Calculated properties

[vdW-DF2] 1T-hafnium diselenide, ε_biax = +0.5% in the (0001) plane: theoretical smallest direct gap = 1.354 eV [observed: unstrained HfSe2 (1T, P-3m1): smallest direct gap = 2.02 eV (reflectivity)]
[revTPSS] VMo3Ge4Si4 (Imm2): density of states within about 0.4 eV of the Fermi level = 0.281 states/eV per atom
[r²SCAN] B1 zirconium mononitride, ε_biax = -1.2% in the (001) plane (remark: without LO-TO splitting): top optical phonon = 522 cm⁻¹
[r²SCAN] In2Ga2SSe3, sheet (remark: doubtful): ionization potential = 6.41 eV
[r²SCAN] In4Se3S (P-6m2) (remark: doubtful: it includes the strain energy of another functional's geometry): energy of formation = -0.68 eV per atom
[GGA-PBEsol] HfTaN2 (P-6m2), +0.5% uniaxial strain along [0001]: density of states within about 0.2 eV of the Fermi level = 0.314 states/eV per atom, mean Fermi velocity = 4.995 10⁵ m/s, energy relative to the unstrained cell = 0.413 meV/atom, uniaxial stress, positive in tension = 2.631 GPa
[GGA-PBEsol] HgMg3S2Se2 (Cmm2): shear modulus (Hill average) = 15.89 GPa, Young's modulus (Hill average) = 43.36 GPa, Poisson's ratio (Hill average) = 0.364, longitudinal speed of sound in a polycrystal = 4.245 km/s, transverse speed of sound in a polycrystal = 1.963 km/s
[MACE-MPA-0 (machine-learned potential)] La2PbSnO6 (I4/m): volume = 15.8 Å³ per atom
[PET-MAD-S 1.6 (machine-learned potential)] BiCuSeO (P4/nmm), ε_[100] = +1.6%, uniaxial: energy relative to the unstrained cell = 1.210 meV/atom, uniaxial stress, positive in tension = 1.411 GPa
[GGA-PBEsol] Al3NSb2 (P3m1): volume = 22.4 Å³ per atom
[PET-MAD-S 1.6+D3(BJ) (machine-learned potential)] Y2Sc3In2N7 (Imm2): shear modulus (Hill average) = 118.2 GPa, Young's modulus (Hill average) = 291.8 GPa, Poisson's ratio (Hill average) = 0.234, longitudinal speed of sound in a polycrystal = 7.500 km/s, transverse speed of sound in a polycrystal = 4.418 km/s, elastic Debye temperature = 627.4 K
[GGA-PBEsol] SbSe3 (P4/mmm), +3.6% [001]/[100] shear strain: lowest optical phonon at the zone centre (negative if imaginary) = 39.23 cm⁻¹
[r²SCAN] SiO2 (silicon dioxide) (Fddd), ε_[100] = +0.5%, uniaxial: theoretical band gap = 6.30 eV [observed: unstrained SiO2 (phase not stated): band gap = 9.0 eV (300 K)]
[GGA-PBEsol] HfTi7Si7Ge (Pm), +3% biaxial strain in the (001) plane: density of states within about 0.4 eV of the Fermi level = 0.429 states/eV per atom, energy relative to the unstrained cell = 25.00 meV/atom, mean in-plane stress, positive in tension = 8.528 GPa
[GGA-PBEsol] gamma-iron (remark: not the ground state): density of states within about 0.2 eV of the Fermi level = 1.597 states/eV per atom, mean Fermi velocity = 3.788 10⁵ m/s, largest spin moment on one atom = 0.000 μB [observed: ordered moment = 0.7 μB (γ (fcc), for Fe, approximate, metastable γ-Fe at low temperature)]
[GGA-PBEsol] CdZnSiTe4 (Aem2): mean electron mass = 0.68 electron masses
[GGA-PBE] AgIn2N (P4/mmm), fixed AgLi2N cell: density of states at the Fermi level = 0.415 states/eV per atom, mean Fermi velocity = 6.064 10⁵ m/s
[PET-OMAD-S (machine-learned potential)] TaNbW2Se8 (Pm) (remark: without LO-TO splitting): top optical phonon = 278 cm⁻¹
[PBE+rVV10L] CaTi2O5 (Pmmn), pressurized to 10 GPa: hole mass (harmonic mean over directions) = 2.041 m_e
[HSE06@PBE] In3GaSe4 (P3m1), ε_[11-20] = -1%, uniaxial: theoretical band gap = 1.06 eV
[revPBE] PbSiC2 (P3m1), fixed SnSiC2 cell: theoretical smallest direct gap = 1.297 eV
[GW (G₀W₀@PBE)] Pb2ZrHfO6 (P4mm): theoretical smallest direct gap = 3.294 eV
[GGA-PBE] MnO2 (manganese dioxide) (Fm-3m): density = 5.289 g/cm³, mean distance to the nearest neighbour = 2.070 Å, lattice constant a = 4.779 Å, shortest distance from Mn to another atom = 2.070 Å [observed: MnO2 (pyrolusite, P42/mnm): density = 5.026 g/cm³ (specific gravity)]
[vdW-DF-cx] InGaTe2 (P-6m2): elastic constant C33 = 41.66 GPa, elastic constant C44 = 11.99 GPa, Poisson's ratio (Hill average) = 0.265
[LDA] InB2Sb3 (Fmm2) (remark: doubtful: it includes the strain energy of another functional's geometry): energy of formation = 0.77 eV per atom
[LDA] naumannite (silver(I) selenide), ε_biax = +0.75% in the (001) plane (remark: doubtful: it relaxed to a cell whose proportions differ from the given one's by over 8%): energy relative to the unstrained cell = 0.616 meV/atom, mean in-plane stress, positive in tension = 0.699 GPa
[r²SCAN] Si3Ge2Sn (Imm2), ε_biax = -1.2% in the (001) plane: longest distance from Sn to its first shell of neighbours = 2.582 Å, strain normal to the (001) plane = 0.899 %
[r2SCAN+rVV10] nickeline (nickel arsenide) (P63/mmc): energy of formation = -0.31 eV per atom [observed: formation enthalpy = -72 kJ/mol (hexagonal, 298 K)]
[r2SCAN+rVV10] Pb2MnN2 (I4/mmm): net moment = 0.62 μB per atom
[GGA-PBEsol] Li2TaO2 (C2/m): energy of formation = -1.71 eV per atom
[GGA-PBEsol] PbWS4 (I41/a) (remark: without LO-TO splitting): top optical phonon = 468 cm⁻¹
[GGA-PBE] diamond (carbon), ε_biax = -1% in the (111) plane: theoretical band gap = 4.14 eV [observed: unstrained C (diamond, Fd-3m): band gap = 5.4 eV (0 K)]